Computed values

Q: What does PBE give for rhombohedral InGa2Al2Sb5 [R3m, #160]?
A: The volume per atom is 31.4 Å^3/atom.

Task: estimate the PBEsol result for NiSiN2 [P3m1] (+1.5% shear strain between [11-20] and [0001]).
Answer: mean nearest-neighbour distance 1.778 Å, shortest Si nearest-neighbour distance 1.734 Å and distance from silicon to the furthest atom in its first coordination sphere 1.784 Å

Q: What does PBEsol give for tetragonal TaCu2Al [P4mm, #99]?
A: The volume per atom is 13.7 Å^3/atom.

Task: estimate the HSEsol result for rutile germanium(IV) oxide [P42/mnm, #136] ([110]–[001] shear strain: +1.5%).
Answer: calculated min. direct gap 3.040 eV
As measured, unstrained GeO2 (rutile, P42/mnm) has a band gap of 4.68 eV (10 K, optical absorption).

Task: estimate the PET-OMAD-S+D3(BJ) (machine-learned potential) result for rhombohedral InGaSeTe [R3m, #160].
Answer: elastic stiffness constant C11 63.91 GPa, elastic stiffness constant C12 22.96 GPa, elastic stiffness constant C13 17.03 GPa, elastic stiffness constant C33 48.80 GPa and elastic stiffness constant C44 -12.25 GPa

Q: What does PBE0@PBE give for alpha-trisilicon tetranitride [P31c, #159] (uniaxial [0001] strain of +0.8%)?
A: The calculated min. direct gap is 7.000 eV.
Experimentally, unstrained Si3N4 (P31c) has an optical gap of 5.6 eV (powder, diffuse reflectance edge).

Q: What does PBE give for tetragonal YGaN2 [I41/amd, #141] (keeping the YInN2 lattice) (remark: without LO-TO splitting)?
A: The highest optical phonon frequency at Γ is 406 1/cm.

Q: What does PBE give for rhombohedral silver(I) orthoborate (Ag3BO3) [R-3c, #167]?
A: The calculated min. direct gap is 0.941 eV.

Q: What does PBEsol give for monoclinic PbSbS2Br [C2/m, #12] (uniaxial [100] strain of -1%) (remark: without LO-TO splitting)?
A: The highest optical phonon frequency at Γ is 285 1/cm.

Q: What does PBE give for tetragonal AsGa2AlN4 [P-42m, #111]?
A: The DOS near EF (about ±0.2 eV) is 0.114 states/eV per atom.

Q: What does rigid-ion Morse (force field) give for orthorhombic titanium orthosilicate (TiSiO4) [Cmmm, #65] (+2% isotropic strain within the (001) plane)?
A: The volume per atom is 9.6 Å^3/atom.

Task: estimate the PBE result for monoclinic TiNiGeSi [Pm, #6] (+0.8% isotropic strain within the (001) plane).
Answer: DOS near EF (about ±0.2 eV) 0.612 states/eV per atom, E_strained − E_unstrained 0.957 meV atom⁻¹ and average in-plane normal stress (+ tensile, − compressive) 1.304 GPa

Q: What does LDA+SOC give for Ga2PAs [Pmn21]?
A: The calculated Eg is 0.86 eV.
As measured, GaP0.5As0.5 (alloy, F-43m) has a band gap of 2.05 eV.

Q: What does r2SCAN+rVV10 give for orthorhombic Sc2PbZrO6 [Pmn21, #31] (uniaxial [100] strain of +4.5%) (remark: doubtful)?
A: The CBM effective mass is 2.48 m₀.

Q: What does PET-OMAD-S (machine-learned potential) give for trigonal SnSbCl [P3m1, #156] (remark: doubtful: it relaxed to a cell whose proportions differ from the given one's by over 8%)?
A: The volume per atom is 28.3 Å^3/atom.

Q: What does PBEsol give for orthorhombic Fe2PtNi [Cmmm, #65]?
A: The volume per atom is 12.2 Å^3/atom.

Task: estimate the GLLB-SC result for an isolated sheet of ordered GeSe0.5Te0.5 (-2% in-plane uniaxial strain perpendicular to the shortest lattice vector).
Answer: directionally averaged hole effective mass (harmonic mean) 0.152 m₀

Task: estimate the PBE+U result for monoclinic Sr4LaMn5O13 [Pm, #6].
Answer: largest on-site spin moment 3.870 μ_B

Q: What does MACE-MPA-0 (machine-learned potential) give for monoclinic ordered Hf0.5Ti0.5O2 [C2/m, #12] (C2/m-type order, 75% pairs of dissimilar atoms)?
A: The volume per atom is 13.0 Å^3/atom.

Q: What does PBEsol give for EuCo2P2 [I4/mmm]?
A: The formation energy per atom is -1.04 eV atom⁻¹.

Q: What does PBEsol give for hexagonal Sc2InGaO6 [P-6m2, #187]?
A: The formation energy per atom is -2.63 eV atom⁻¹.

Q: What does PBE give for trigonal In3GaN2As2 [P3m1, #156]?
A: The DOS near EF (about ±0.2 eV) is 0.112 states/eV per atom.

Q: What does r2SCAN+D3(BJ) give for trigonal ordered WS0.5Se1.5 [P3m1, #156]?
A: The lattice parameter a is 3.263 Å, the c-axis lattice parameter is 12.90 Å, the ρ is 8.883 g/cc and the mean nearest-neighbour distance is 2.488 Å.

Task: estimate the rev-vdW-DF2 result for monoclinic manganese thiophosphate (MnPS3) [C2/m, #12] (-1% isotropic strain within the (001) plane).
Answer: largest on-site spin moment 4.137 μ_B, E_strained − E_unstrained 1.812 meV atom⁻¹ and average in-plane normal stress (+ tensile, − compressive) -1.371 GPa
In experiments on unstrained MnPS3 (monoclinic layered, antiferromagnetic, C2/m), the ordered moment is 4.43 μB (for Mn, neutron powder diffraction).

Q: What does PBE0@PBE give for tetragonal ZnPbO2 [P4mm, #99]?
A: The calculated min. direct gap is 2.627 eV.

Task: estimate the PBEsol result for Ga5P4As [I-4].
Answer: formation energy per atom -0.39 eV atom⁻¹

Q: What does PBE give for monoclinic ordered Ge0.75Si0.25O2 [P2, #3] (uniaxial [100] strain of +1.5%)?
A: The volume per atom is 9.2 Å^3/atom.

Task: estimate the PET-MAD-S 1.6 (machine-learned potential) result for Pb2ZrGeN4 [Cm] (-1% biaxial strain in the (100) plane).
Answer: E_strained − E_unstrained 1.419 meV atom⁻¹ and average in-plane normal stress (+ tensile, − compressive) -1.423 GPa

Q: What does SevenNet-0 (machine-learned potential) give for Bi2RuTiO6 [P4/mmm]?
A: The volume per atom is 12.5 Å^3/atom.

Task: estimate the PBE result for rhombohedral LaYSc2O6 [R32, #155] (at p = 8 GPa).
Answer: lattice parameter a 5.664 Å, c-axis lattice parameter 13.54 Å, ρ 5.481 g/cc and mean nearest-neighbour distance 2.104 Å

Q: What does PBE give for Ti3V2CN4 [R-3m] (remark: doubtful: it includes the strain energy of another functional's geometry)?
A: The formation energy per atom is -1.32 eV atom⁻¹.

Task: estimate the PBE+D3(BJ) result for rhombohedral ordered HgSe0.4Te0.6 [R3m, #160].
Answer: volume per atom 32.8 Å^3/atom